DFT results

When PdNi2AgSn2 (Cmmm, orthorhombic) is calculated with PET-OMat-S (machine-learned potential), the cell volume per atom is 18.3 Å³/atom. When Mn2GaGe (I4mm, tetragonal) is calculated with GGA-PBEsol, the cell volume per atom is 13.1 Å³/atom. When HfTa2Mo (P4/mmm, tetragonal) is calculated with WC, the cell volume per atom is 18.0 Å³/atom. In the lab, unstrained Ta (Im-3m) shows a volume of 18.01 Å³/atom (diffraction). When bcc tantalum (+1.2% uniaxial strain along [111]) is calculated with r²SCAN+SOC, the cell volume per atom is 18.1 Å³/atom. When ordered In0.5Al0.5P0.5Sb0.5 (R3m, rhombohedral) is calculated with GGA-PBEsol, the cell volume per atom is 27.1 Å³/atom. When ordered Cd0.5Zn0.5S0.75Te0.25 (R3m, rhombohedral) (-3% biaxial strain in the (0001) plane) is calculated with Stillinger-Weber (force field), the cell volume per atom is 23.3 Å³/atom. We ran GGA-PBEsol on HfTiMoAg (P4mm, tetragonal) and found that its cell volume per atom is 17.3 Å³/atom. When BiSbIn2O6 (R3, rhombohedral) is calculated with GGA-PBEsol, the cell volume per atom is 14.5 Å³/atom. We ran GGA-PBEsol on SbGa3P3As (R3m, rhombohedral) and found that its cell volume per atom is 22.7 Å³/atom. When Pb3Zn3Te5Se (Cm, monoclinic) is calculated with vdW-DF2, the cell volume per atom is 38.9 Å³/atom. When ordered GaTe0.5Se0.5 (Pm, monoclinic) is calculated with optB88-vdW, the cell volume per atom is 28.4 Å³/atom. We ran r2SCAN meta-GGA on NbB3 (R-3m, rhombohedral) and found that its cell volume per atom is 9.9 Å³/atom. We ran DFT-LDA on AgPF6 (Fm-3m) and found that its cell volume per atom is 15.5 Å³/atom. When AlIn3N2PAs (P1, triclinic) (-3% uniaxial strain along [001]) is calculated with r2SCAN meta-GGA, the cell volume per atom is 18.7 Å³/atom. When Hf2Ir2BiSb (P-4m2) is calculated with SCAN+rVV10, the cell volume per atom is 20.7 Å³/atom. When titanium arsenide (P6_3/mmc, hexagonal) (at 2.5 GPa) is calculated with HSE03, the cell volume per atom is 16.7 Å³/atom. When GeTeI (P-1) is calculated with r²SCAN+rVV10, the cell volume per atom is 36.4 Å³/atom. When PdO (P42/mmc) is measured, the volume is 12.23 Å³/atom (diffraction). We ran r2SCAN meta-GGA on tetragonal PdO (P42/mmc) and found that its cell volume per atom is 12.5 Å³/atom. We ran GGA-PBEsol on Pb3SnS4 (R-3m, rhombohedral) (at 8 GPa) and found that its cell volume per atom is 22.6 Å³/atom. Experimentally, unstrained V3Ge (Pm-3n) has a volume of 13.48 Å³/atom (diffraction). When A15 V3Ge (Pm-3n, cubic) (-1.2% uniaxial strain along [110]) is calculated with SevenNet-0 (machine-learned potential), the cell volume per atom is 13.5 Å³/atom. We ran PET-OMat-S (machine-learned potential) on Sc4YAlN6 (Amm2, orthorhombic) and found that its cell volume per atom is 11.7 Å³/atom. As measured, ScCo2Sn (Fm-3m) has a volume of 14.81 Å³/atom (diffraction). We ran HSE03 on full-Heusler ScCo2Sn (remark: doubtful) and found that its cell volume per atom is 16.2 Å³/atom. When TiNbNi8Ga2 (P-1) is calculated with r²SCAN+rVV10, the cell volume per atom is 11.8 Å³/atom. We ran DFT-LDA on NiCu4 (I4/m) (+2.4% biaxial strain in the (001) plane) and found that its cell volume per atom is 11.0 Å³/atom.